crystal  space group  system  functional  result  experiment
monoclinic Na1 P1 Se2  C2/m  -  GGA-PBE  formation energy -0.49 eV per atom  -
rhombohedral Cd2 O5 Zn3  R3m  +1.5% biaxial strain in the (10-10) plane  CHGNet 0.3.0+D3(BJ) (machine-learned potential)  volume 14.0 Å³ per atom  -
orthorhombic Al3 As2 Sb1  Imm2  +2.4% uniaxial strain along [100]  GW (G0W0@PBE)  calculated band gap 1.66 eV  -
ScInGa2O6  Cm  +2% biaxial strain in the (001) plane  GGA-PBE  longest distance from O to its first shell of neighbours 2.271 Å; strain normal to the (001) plane -1.552 %  -
cubic Au1 Ni3  Pm-3m  -  EAM (force field)  longitudinal speed of sound in a polycrystal 4.116 km/s; transverse speed of sound in a polycrystal 1.992 km/s; elastic Debye temperature 288.2 K  -
trigonal Hf2 S5 Se1 Zr1  P3m1  +1.5% biaxial strain in the (0001) plane, other dimensions held  optB88-vdW  calculated band gap 0.80 eV  -
monoclinic Se4 Ti1 Zr1  P2/m  -3% biaxial strain in the (100) plane  DFT-LDA  volume 20.9 Å³ per atom  unstrained Se4 Ti1 Zr1 (P2/m): volume 23.13 Å³/atom (diffraction)
orthorhombic Ge1 Sn1  Pmna  -0.5% biaxial strain in the (001) plane  GGA-PBEsol  density of states within about 0.2 eV of the Fermi level 0.105 states/eV per atom; energy relative to the unstrained cell 0.417 meV/atom; mean in-plane stress, positive in tension -0.424 GPa  -